Computed values

AlNiGe [#216], point defect Pd$_{\mathrm{Ni}}$, 1 out of 8 by HSE12s → density of states within about 0.4 eV of the Fermi level 0.257 states/eV per atom
Al$_7$GaLa$_2$ [#99], point defect Y$_{\mathrm{La}}$ (next to 12 Al and 4 Ga), 1 out of 8 by HSE → density of states within about 0.4 eV of the Fermi level 0.376 states/eV per atom
CoMn$_3$ [#139], (100) surface plane, 6.9 Å thick by GGA-PBEsol (remark: doubtful) → net moment 1.20 μB per atom
V2GeO6 [C2/m], (100) surface, 6.9 Å film by HSE → largest spin moment on one atom 0.866 μB
Ag$_9$BS$_6$ [#1], neutral point defect V$_{\mathrm{Ag}}$ (site 9 of 9), 32-atom host supercell by r2SCAN+D3(BJ) → computed widest gap near the Fermi level 0.762 eV, computed gap between filled and empty levels 0.000 eV
VW2CN2 [P-6m2], (11-20) surface, 8.5 Å film by r2SCAN+SOC → computed band gap 0.00 eV
PdPt$_4$FeP [#123] by r²SCAN (remark: not the ground state) → lattice constant a 3.906 Å, lattice constant c 6.841 Å
Ga$_{10}$NiCoSc$_2$ [#123], neutral point defect V$_{\mathrm{Ga}}$ (next to 8 Ga and 4 Sc), 28-atom host supercell by HSE → density of states within about 0.4 eV of the Fermi level 0.266 states/eV per atom
Nb$_3$Si$_2$ [#127], point defect Pt$_{\mathrm{Si}}$, 1 out of 12 by r²SCAN → substitution energy 0.05 eV
KInTe2 [I4/mcm], (100) surface, 12.8 Å film by HISS+SOC → electron affinity 3.72 eV
IrPt2Al3 [I4/mmm], neutral Ir-on-Pt antisite (next to 8 Al and 4 Ir), 24-atom cell by rev-vdW-DF2 → density of states within about 0.4 eV of the Fermi level 0.219 states/eV per atom
USeTe [#62] by HSE → net moment 0.67 μB per atom [observed: saturation moment per atom = 0.54 μB (magnetisation)]